DFT results

compound	symmetry	experimental value	theory	formation energy per atom [eV per atom]
cubic IrCr<sub>4</sub>Mo	F-43m	-	r2SCAN	0.2
orthorhombic Ga<sub>5</sub>In<sub>7</sub>	Pmm2	-	r2SCAN	0.1
CsCl-type BeTi	-	-	r2SCAN	-0.2
Ba2PtRhN2	Pmmm	-	r2SCAN	-0.7
tetragonal Ag<sub>2</sub>RhY	P4/mmm	-	r2SCAN	-0.4
tetragonal PtRuCa<sub>2</sub>N	P4/mmm	-	r2SCAN	-0.7
triclinic C<sub>10</sub>H<sub>10</sub>Cl<sub>2</sub>N<sub>2</sub>Si	P-1	-	r2SCAN+rVV10	-0.2
tetragonal Al<sub>4</sub>RuSc<sub>5</sub>	P4/mmm	-	r2SCAN	-0.5
NiSnSe4	C2/m	-	r2SCAN+rVV10	-0.3
orthorhombic Hf<sub>4</sub>BC<sub>2</sub>	Cmcm	-	r2SCAN	-0.8
orthorhombic AlAg<sub>2</sub>BaSe<sub>4</sub>	I222	-	r2SCAN+rVV10	-1.0
triclinic InBa<sub>4</sub>Si	P-1	-	r2SCAN	-0.4
Ag2PbNiCl8	P2/m	-	r2SCAN+U+rVV10	-0.8
Y2FeRuSi2	P-4m2	-	r2SCAN	-0.7
monoclinic AlRa<sub>2</sub>H<sub>7</sub>	C2/c	-	r2SCAN	-0.5
tetragonal GaMnCo<sub>2</sub>	P4/mmm	GaMnCo2 (Fm-3m): formation enthalpy = -120 kJ/mol, or -0.312 eV/atom (powder, 298 K, high-temperature direct synthesis calorimetry)	r2SCAN	-0.2